First-principles data

| formula | symmetry | case | functional | calculated band gap [eV] | observed |
|---|---|---|---|---|---|
| CuTa2Te4 | No. 6 | - | r2SCAN+rVV10 | 0.0 | - |
| ZnBeS2 | R3m | - | HSE06 | 3.9 | - |
| Sc3InN2 | No. 194 | - | HSE06 | 0.0 | - |
| CaCuGe2O6 | No. 15 | - | r²SCAN | 0.9 | - |
| alpha-aluminium oxyhydroxide | - | - | HSE06 | 7.7 | - |
| Li3Zn2SbO6 | C2/m | - | DD-r2SCANH with spin-orbit coupling | 6.1 | - |
| PbHf(BO3)2 | No. 148 | - | G0W0 with spin-orbit coupling | 5.8 | - |
| Ge5TeSe4 | No. 12 | no spin | r2SCAN+rVV10 | 0.1 | - |
| Ag8Zn15Ga8SnS32 | No. 82 | - | r2SCANh | 1.8 | - |
| HgPt2S3 | No. 164 | - | HSE06 | 0.0 | - |
| InNbO3 | R-3 | - | HSE06 | 1.1 | - |
| KMgCl3 | Pnma | - | HSE06 | 6.3 | - |
| Cd4TeSe2S | No. 121 | - | HSE06 | 1.6 | - |
| Sr3SiO | Pnma | - | HSE06 | 0.8 | band gap 0.84 eV (powder, diffuse reflectance) |
| CuInGeTe4 | No. 82 | - | HSE06 | 1.0 | - |
| NZP-type calcium titanium phosphate | - | - | HSE06 | 4.6 | - |